Calculated properties

α-CdCrO4 was studied in HSE06 hybrid DFT, where its calculated band gap Eg equals 3.5 eV.
Within HSE06 hybrid DFT, LiTiO(AsO4) (Pnma) is found to have a calculated band gap Eg of 5.3 eV.
Within HSE06 hybrid DFT, SrSbBr (C2/m) is found to have a calculated band gap Eg of 0.0 eV.
Ta4GaC2 (Cmcm) was studied in r2SCAN meta-GGA, where its calculated band gap Eg equals 0.0 eV.
Mg2Cd3TeS4 (I-4m2) was studied in DD-r2SCANH with spin-orbit coupling, where its calculated band gap Eg equals 2.3 eV.
Cs2PtC2 (P-3m1) was studied in HSE06 hybrid DFT, where its calculated band gap Eg equals 2.0 eV.
Within HSE06 hybrid DFT, SrSn2O3 (P21/c) is found to have a calculated band gap Eg of 2.5 eV.
Within DD-RSH-CAM with spin-orbit coupling, ZnTe (F-43m) is found to have a calculated band gap Eg of 2.3 eV. In the lab, it shows a band gap of 2.25 eV (zinc blende).
TmRh6Si4 (P-6m2) was studied in r2SCAN meta-GGA (remark: 4f levels left out), where its calculated band gap Eg equals 0.0 eV.
Within r2SCAN+rVV10, Ag3VO4 (I-42m) is found to have a calculated band gap Eg of 0.8 eV.
Y4Se3S (I4/mmm) was studied in r2SCAN meta-GGA, where its calculated band gap Eg equals 0.0 eV.
Within DD-r2SCANH with spin-orbit coupling, RuSeS (P213) is found to have a calculated band gap Eg of 1.0 eV.
Within DD-RSH-CAM with spin-orbit coupling, LaInS3 (Pnma) is found to have a calculated band gap Eg of 1.9 eV.
Within r2SCAN+rVV10, sulvanite Cu3NbTe4 (P-43m) is found to have a calculated band gap Eg of 1.1 eV.
MoRu8 (I4/mmm) was studied in r2SCAN meta-GGA, where its calculated band gap Eg equals 0.0 eV.
SrNH (Pnma) was studied in optB86b-vdW, where its calculated band gap Eg equals 2.0 eV.
calcite-type AlBO3 (R-3c) was studied in HSE06 hybrid DFT, where its calculated band gap Eg equals 8.0 eV.
TbAlH6 (R-3m) was studied in HSE06 hybrid DFT (remark: 4f levels left out), where its calculated band gap Eg equals 3.1 eV.
Within DD-r2SCANH with spin-orbit coupling, trirutile MgTa2O6 is found to have a calculated band gap Eg of 5.2 eV. Experiment gives MgTa2O6 (P42/mnm) an optical gap of 4.28 eV (at an unstated temperature, from the absorption edge in transmission, on a single crystal).
Within r2SCAN meta-GGA, Ti3Mn2Hg (P4/mmm) is found to have a calculated band gap Eg of 0.0 eV.
Within HSE06+D3, 4H-CdBr2 is found to have a calculated band gap Eg of 4.1 eV. Experiment gives CdBr2 (R-3m) a band gap of 4.5 eV.
Be2GeSiN4 (I-4) was studied in G0W0 with spin-orbit coupling, where its calculated band gap Eg equals 5.4 eV.
Within HSE06 hybrid DFT, InSiS3 (P-31m) is found to have a calculated band gap Eg of 2.1 eV.
Within HSE06 hybrid DFT, BaZrN2 (P4/nmm) is found to have a calculated band gap Eg of 2.0 eV. Experimentally, it has a band gap of 1.97 eV (polycrystal, optical absorption edge).